At the r2SCAN level, ordered Mg0.75Cd0.25O (Pm-3m) (-1% biaxial strain in the (001) plane) shows a volume per atom of 10.5 A^3/atom.
According to MACE-MPA-0 (machine-learned potential), Na4Au3 (Cmmm) (remark: without LO-TO splitting) has an ω_max(Γ) of 200 cm^-1.
At the GW (G0W0 from PBE) level, ordered In0.5Al0.5As (P3m1) shows a theoretical lowest direct bandgap of 0.995 eV.
At the PBE level, In3AlN4 (C2/m) (+1% uniaxial strain along [010]) shows a theoretical band-gap energy of 0.38 eV.
At the PBEsol level, SnZn2S3 (P3m1) shows a hole effective mass mh* harmonically averaged over directions of 0.508 m₀.
At the PBEsol level, B2 LuAu (+3% biaxial strain in the (001) plane, other dimensions held) (remark: doubtful) shows a strain-induced change in total energy of 21.89 meV atom⁻¹.
According to MACE-MPA-0 (machine-learned potential), Al4B4N7Sb (Pmm2) (remark: doubtful: it includes the strain energy of another functional's geometry) has an E_form of -0.41 eV atom⁻¹.
At the PET-MAD-S 1.6 (machine-learned potential) level, Ge5Si9 (R3m) shows a softest optical mode frequency at q = 0 (negative if unstable) of 45.62 cm^-1.
According to GLLB-SC, bütschliite K2CaC2O6 (+4.5% uniaxial strain along [1-100]) has a theoretical lowest direct bandgap of 7.960 eV.
According to PET-OMAD-S (machine-learned potential), CSi9 (I-4m2) has a volume per atom of 17.8 A^3/atom.
At the PBE level, W2CrCo3Ga2 (Pn-3m) shows a volume per atom of 12.9 A^3/atom.
At the PBE level, ordered SnHf0.5Zr0.5O3 (Fm-3m) shows a theoretical lowest direct bandgap of 1.780 eV.
According to PET-OMat-S (machine-learned potential), Zr4Nb2C3N3 (P3m1) has a polycrystalline shear modulus in the Voigt-Reuss-Hill approximation of 149.7 GPa, a Young's modulus E in the Hill approximation of 373.0 GPa and an energy difference ΔE with respect to the P-3m1 arrangement having 33% dissimilar-atom pairs of 1.564 meV atom⁻¹.
At the PBE level, ordered LaAl0.5Ga0.5O3 (R-3) (at 5 GPa) shows an average electron effective mass of 1.66 m₀.
At the MACE-MPA-0 (machine-learned potential) level, ScNbPt2 (Amm2) shows an E_form of -0.84 eV atom⁻¹.
At the PBE+U level, EuPd2Ge (Pnma) shows a magnetization M of 0.00 μB per atom.
At the HSE06+D3(BJ) level, LaKO2 (R-3m) (at 10 GPa) shows a theoretical lowest direct bandgap of 3.063 eV.
At the PBEsol level, BaCaHf2O6 (Fm-3m) shows a polycrystalline shear modulus in the Voigt-Reuss-Hill approximation of 105.9 GPa, a Young's modulus E in the Hill approximation of 264.7 GPa, an elastic tensor component C11 of 367.9 GPa, an elastic tensor component C12 of 81.08 GPa and an elastic tensor component C44 of 86.26 GPa.
At the PBEsol level, Ba2Zr6BCl17 (I4/m) (+2.4% biaxial strain in the (110) plane, other dimensions held) shows a strain-induced change in total energy of 3.342 meV atom⁻¹ and an average in-plane normal stress (+ tensile, − compressive) of 1.211 GPa.
According to MACE-MPA-0 (machine-learned potential), FeNiO2 (C2/m) (+2% biaxial strain in the (100) plane) (remark: doubtful) has a strain-induced change in total energy of 7.215 meV atom⁻¹ and an average in-plane normal stress (+ tensile, − compressive) of 5.608 GPa.
At the PBEsol level, Ti3Ta2Al11 (P4mm) (+3.6% uniaxial strain along [100]) shows a volume per atom of 15.9 A^3/atom.
At the GW (G0W0 from PBE) level, beta-zinc pyrovanadate (C2/m) (-3.6% uniaxial strain along [100], other dimensions held) shows a theoretical band-gap energy of 3.53 eV.
At the GFN1-xTB (tight binding) level, Pd (palladium) shows a polycrystalline shear modulus in the Voigt-Reuss-Hill approximation of 8.47 GPa, a Young's modulus E in the Hill approximation of 24.93 GPa, an elastic tensor component C11 of 151.0 GPa, an elastic tensor component C12 of 148.5 GPa, an elastic tensor component C44 of 22.57 GPa and a Poisson's ratio (Hill) of 0.472. In the lab, Pd (Fm-3m) shows a shear modulus of 43.44 GPa (fcc (A1)), a Young's modulus of 123 GPa (polycrystal, conventional grain size), a C11 of 234.1 GPa (0 K, adiabatic), a C12 of 177.1 GPa (single crystal, 293 K, ultrasonic), a C44 of 71.37 GPa (single crystal, 293 K, ultrasonic) and a Poisson's ratio of 0.394 (fcc, 298 K, annealed).
According to vdW-DF-cx, NaBiS2 (sodium bismuth disulfide) (R-3m) has a theoretical lowest direct bandgap of 1.605 eV. As measured, NaBiS2 (alloy, Fm-3m) has a band gap of 1.4 eV (nanostructure, optical absorption).